Within HSE06, the (110) surface plane of cubic MgYNiCu (space group F$\bar{4}$3m, No. 216) (thickness t = 9.2 Å) is found to have a calculated energy band gap of 0.00 eV.
In experiments on AgGaTe2 (I-42d), the volume is 29.51 Å³/atom (diffraction). tetragonal silver gallium telluride (space group P$\bar{4}$m2, No. 115) was studied in LC-ωPBE, where its average volume per atom equals 29.2 Å3/atom.
A tin-for-nickel substitution (Sn$_{Ni}$) in trigonal Ti$_3$NiS$_6$ (space group P$\bar{3}$1c, No. 163) (on 1 of 4 sublattice sites) was studied in HSE06, where its substitutional energy equals 0.09 eV.
Within r2SCAN+D3(BJ)-ATM, the (10-10) surface of ScAuSn (space group P63mc) (7.8 Å film) is found to have a workfunction of 4.50 eV.
A (001) slab of Co$_2$Ag$_2$Cu (~11 Å thick, indexed on the ordered crystal's axes) was studied in HSE06, where its calculated energy band gap equals 0.00 eV.
Within HISS, the (100) surface plane of tetragonal Pb$_4$CdS$_5$ (space group I4/m, No. 87) (thickness t = 9.2 Å) is found to have a calculated energy band gap of 1.95 eV.
The (11$\bar{2}$0) surface plane of rhombohedral Ru$_2$Co$_2$NiAl$_5$ (space group R$\bar{3}$m, No. 166) (thickness t = 4.1 Å) was studied in PBEsol, where its mean nearest-neighbour (NN) spacing equals 2.461 Å, its film thickness (nucleus to nucleus) equals 2.751 Å and its shortest interatomic distance equals 2.354 Å.
Within HSE06, TiMnGaC (space group P63mc) is found to have a density of states N(E) averaged over approximately E$_F$ ± 0.4 eV of 0.394 states/eV per atom and a spin polarisation near the Fermi level of 38.31 %.
hexagonal Cu$_3$Sn (space group P6$_3$/mmc, No. 194) was studied in r2SCAN, where its density of states N(E) averaged over approximately E$_F$ ± 0.2 eV equals 0.248 states/eV per atom.
Within PBEsol+DMFT, CoNiAs (space group F-43m) is found to have a largest local d moment surviving at long times in the paramagnet of 0.201 μ_B, a largest instantaneous d-shell magnetic moment of 1.427 μ_B and a mass enhancement m*/m of 1.419.
A titanium-for-yttrium substitution (Ti$_{Y}$) (next to 12 Si) in hexagonal Y$_2$PtSi$_3$ (space group P6/mmm, No. 191) (on 1 of 8 sublattice sites) was studied in BEEF-vdW (remark: doubtful), where its substitutional energy equals 2.08 eV.
The (10$\bar{1}$0) surface plane of rhombohedral YZrN$_2$ (space group R$\bar{3}$m, No. 166) (thickness t = 9.5 Å) was studied in PBEsol, where its workfunction equals 3.70 eV.